DFT results

Experimentally, Ni3Sn (Fm-3m) has a volume of 13.37 Å³/atom (diffraction). Calculations on D03 Ni<sub>3</sub>Sn with PBE yield a mean atomic volume of 13 Å3/atom.